Computed values

* CaPb(BO3)2 (R-3): r2SCAN meta-GGA net magnetic moment μ 0.0 Bohr magnetons per atom
* GaSc15Zn7RaO32 (No. 8): r²SCANh E_f -3.2 eV atom⁻¹
* IrLaO3 (No. 62), (201) surface plane: r²SCAN+rVV10 (remark: about 1.0 eV more on a face of like energy) depth of the valence band maximum below the vacuum level in semilocal DFT 3.43 eV, electron affinity χ from a semilocal functional 2.32 eV
* Al3Ca (No. 63), (001) surface plane: r2SCAN meta-GGA WF 4.0 eV
* Ta4HfSc3Ba8O24 (No. 221): r2SCAN meta-GGA theoretical density 7.46 g/cc, energy relative to competing phases 7 meV atom⁻¹, cohesive energy Ec 6.84 eV atom⁻¹, total DOS at the Fermi energy 0.15 per eV per atom
* Zr3InN (Cmcm), (010) surface: r2SCAN meta-GGA surface formation energy 1.8 J/m2
* ReTa2IrBi12O28 (No. 1): HSE06 hybrid DFT computed energy gap 1.6 eV
* GeSi14C15 (No. 8): r²SCAN+rVV10 energy relative to competing phases 26 meV atom⁻¹, cohesive energy Ec 6.51 eV atom⁻¹
* VCsF3 (No. 194): r²SCAN+U highest magnetic moment on any atom 2.21 Bohr magnetons, saturation magnetisation μ_0M_s 0.00 T, energy change from FM to the most stable non-FM ordering -122 meV per magnetic atom
* SnTi3O8 (No. 51): r²SCAN+U net magnetic moment μ 0.0 Bohr magnetons per atom
* beta-MoMgO4: r²SCAN+U atomic volume 13 Å^3/atom; vs expt.: volume = 13.23 Å³/atom (293 K, diffraction)
* NiB36N36 (No. 12): r²SCAN+rVV10 incompressibility 141 GPa
* GaNdO3 (No. 62): r2SCAN meta-GGA (remark: 4f levels left out) computed energy gap 4.5 eV; vs expt.: band gap = 3.8 eV (single crystal)
* SnZn16Cd8Mg7Te32 (No. 111): HSEsol E_f -0.6 eV atom⁻¹
* Ir2Ru2Si3P (No. 14): r2SCAN meta-GGA incompressibility 238 GPa
* W3CsTe3 (No. 176): r²SCAN+rVV10 incompressibility 33 GPa
* Fe3Zr3SiP2 (No. 189), NSP calculation: r2SCAN meta-GGA atomic volume 14 Å^3/atom
* CoNdAsO (No. 129): r2SCAN meta-GGA (remark: 4f moments left out; the magnetic order is undecided) net magnetic moment μ 0.1 Bohr magnetons per atom
* W2In3O4 (No. 11): r²SCAN+rVV10 atomic volume 15 Å^3/atom
* CaYSc2Si2S2 (Pmmn): r2SCAN meta-GGA incompressibility 90 GPa
* ZrGe8Si3Se24 (No. 1), (110) surface plane: r²SCAN+rVV10 (remark: perhaps lowered by a distortion) surface formation energy 0.5 J/m2
* PdK2Cs2Te2Cl2 (No. 55), (210) surface plane: r²SCAN+rVV10 (remark: may be polar) surface formation energy 0.3 J/m2
* Pt2GeAsS2 (No. 4): r2SCAN meta-GGA theoretical density 9.51 g/cc, cohesive energy Ec 4.54 eV atom⁻¹, total DOS at the Fermi energy 0.37 per eV per atom
* La15Pt44B16 (P4): r2SCAN meta-GGA net magnetic moment μ 0.0 Bohr magnetons per atom